First-principles data

| Crystal | Space group | Case | Functional | Remark | Result | measured |
|---|---|---|---|---|---|---|
| Cr2GaNaO8 | C2/m, monoclinic | (100) plane strained biaxially by +3.6% | HSE06 | - | theoretical electronic band gap 3.65 eV | - |
| UCoGa5 | P4/mmm | +3% uniaxial strain along [001] | PBEsol+SOC | - | mean atomic volume 16.7 Å^3/atom | unstrained UCoGa5 (P4/mmm): volume = 17.21 Å³/atom (diffraction) |
| TiO | P-62m | -1.5% biaxial strain in the (0001) plane | PET-OMat-S (machine-learned potential) | - | mean atomic volume 10.3 Å^3/atom | unstrained TiO (Fm-3m): volume = 9.89 Å³/atom (diffraction) |
| Ac2ZnO4 | I4/mmm, tetragonal | +1% biaxial (001) strain at constant perpendicular cell length | r²SCAN | - | hole effective mass m_h* harmonically averaged over directions 0.712 mₑ; strain energy 2.781 meV per atom; direction-averaged in-plane stress σ_ip (positive for tension) 3.143 GPa | - |
| Ti3HfSe8 | C2/m, monoclinic | at 2 GPa | WC | - | electronic density of states near the Fermi level (within about 0.4 eV) 0.290 states/eV per atom | - |
| CaAl2SnO6 | P-3m1 | - | rev-vdW-DF2 | - | mean atomic volume 11.5 Å^3/atom | - |
| WB2 | R-3m | - | SCAN | - | electronic density of states near the Fermi level (within about 0.2 eV) 0.286 states/eV per atom | - |
| Hf3TiFe8 | R3m | +1.5% biaxial strain in the (10-10) plane | PBEsol | doubtful | electronic density of states near the Fermi level (within about 0.4 eV) 0.939 states/eV per atom; spin polarization near the Fermi level -11.23 %; highest spin moment of any atom 1.813 Bohr magnetons; strain energy 5.947 meV per atom; direction-averaged in-plane stress σ_ip (positive for tension) 4.664 GPa | - |
| Pt3PdSi4 | P-1, triclinic | -3% [100] uniaxial strain | PBEsol | - | mean atomic volume 14.6 Å^3/atom | - |
| Pb5Al6 | R-3c, rhombohedral | - | vdW-DF-cx | doubtful: it includes the strain energy of another functional's geometry | formation energy 0.37 eV/atom | - |
| Ni3Ta4 | P6/mmm, hexagonal | - | PBEsol | - | bulk modulus B 229 GPa | - |
| Pd3Co | Pmmn, orthorhombic | parallel spins | PBEsol | - | magnetic moment per atom 0.74 Bohr magnetons per atom | Pd3Co (phase not stated): saturation moment per atom = 0.85 μB (extrapolated to 0 K and infinite field, magnetic induction) |